Computed values

* zirconium(IV) selenide (ZrSe2) (R-3m, #166), P = 2 GPa: rev-vdW-DF2 volume 24.6 Å³ per atom
* Ta4Nb4MnFe (Cmmm): r2SCAN+SOC volume 16.4 Å³ per atom
* Cu2LiS4Sb (I-42m, #121): r2SCAN+D4 volume 19.8 Å³ per atom
* Ti2WAl3 intermetallic (Cmmm, #65): r2SCAN+SOC volume 15.6 Å³ per atom
* platinum aluminum silicide (PtAlSi) (P4/nmm, #129): DFT-r2SCAN volume 16.3 Å³ per atom
* potassium scandium cadmium fluoride (KScCdF6) (P312, #149): DFT-PBEsol volume 17.4 Å³ per atom
* Nb5Pt3 (Cmmm): DFT-PBEsol volume 16.4 Å³ per atom
* ThCr2Si2-type SrCo2Si2 (I4/mmm): r2SCAN+rVV10 volume 16.3 Å³ per atom
* rhombohedral lanthanum gallium oxide (R-3c, #167), P = 15 GPa: DFT-r2SCAN volume 11.0 Å³ per atom [experiment: LaGaO3 (R-3c) at ambient pressure: volume = 11.91 Å³/atom (diffraction)]
* scandium aluminum nitride (Sc3AlN4) (R-3m, #166), +1% equibiaxial strain in (0001): DFT-r2SCAN volume 10.8 Å³ per atom
* GeInTe3 (P-31m, #162): rVV10 volume 34.1 Å³ per atom
* Ba3NbO9SrTa (P3m1, #156): DFT (LDA) volume 14.9 Å³ per atom
* HNa2PS4 (Cm, #8): optPBE-vdW volume 22.8 Å³ per atom
* LiAlTe2 (I-42d): optB88-vdW volume 30.3 Å³ per atom
* Cs2I2OS5 (Cm, #8): DFT-HSE06 volume 33.5 Å³ per atom
* barium magnesium oxide (BaMg2O3) (Immm, #71), P = 12 GPa: r2SCAN+D3(BJ) volume 12.0 Å³ per atom
* wurtzite magnesium selenide, -1% equibiaxial strain in (0001): PBEsol+D3(BJ) volume 25.1 Å³ per atom
* CaNiCu2 intermetallic (R3m, #160): PET-OMat-S (machine-learned potential) volume 17.7 Å³ per atom
* barium bismuth tantalum oxide (Ba2BiTaO6) (C2/m, #12), -2% uniaxial strain parallel to [001]: DFT-r2SCAN volume 15.7 Å³ per atom
* bismuth triselenide (Bi2Se3) (P2_1/m, #11): DFT-HSE06 volume 32.5 Å³ per atom [experiment: Bi2Se3 (R-3m): volume = 28.38 Å³/atom (diffraction)]
* InAl2GaAsBi3 (Pm): SOGGA volume 30.5 Å³ per atom
* ClI5In2KLa (P1, #1): DFT-r2SCAN volume 46.6 Å³ per atom
* calcium tantalum oxide (CaTaO3) (P4/mbm, #127): N12 volume 12.1 Å³ per atom
* VIr7 intermetallic (Fm-3m, #225): GFN1-xTB (tight binding) volume 13.9 Å³ per atom
* barium strontium oxide (BaSr3O8) (Imm2, #44): DFT-PBEsol volume 17.9 Å³ per atom
* tantalum monophosphide (TaP) (I4_1md, #109): DFT-HSE06 volume 15.6 Å³ per atom
* Sr3GeO5 (P-43m), at 20 GPa: DFT-HSE06 volume 14.2 Å³ per atom
* In5P3As2 (I-4m2): DFT-r2SCAN volume 26.8 Å³ per atom
* Re3Si4 (I4/mmm), at 16 GPa: DFT-HSE06 volume 12.3 Å³ per atom
* ScTaO4 (P21/c): SevenNet-0+D3(BJ) (machine-learned potential) volume 12.0 Å³ per atom
* GaPSe4 (P-42c, #112), P = 0.5 GPa: HSE06+D3 volume 27.7 Å³ per atom
* cobalt distannide (CoSn2) (I4/mcm, #140): PET-OMat-S (machine-learned potential) volume 18.6 Å³ per atom [experiment: volume = 18.42 Å³/atom (diffraction)]